## ordered W₀.₇₅Mo₀.₂₅Te₂ in Pm, #6, -1% [100] uniaxial strain
PBE+D3(BJ) results
atomic volume: 25 A^3/atom

## ordered ZnS₀.₅Se₀.₅ in P3m1, #156, biaxially strained by +0.8% in the (0001) plane
Stillinger-Weber (force field) results
atomic volume: 22 A^3/atom

## Pt in Im-3m
r2SCAN results
atomic volume: 16 A^3/atom
experiment: Pt (Fm-3m): volume = 15.09 Å³/atom (diffraction)

## cotunnite hafnium oxide in Pnma, #62, at 4.5 GPa
PBE results
atomic volume: 10 A^3/atom
experiment: HfO2 (P21/c) at ambient pressure: volume = 11.53 Å³/atom (diffraction)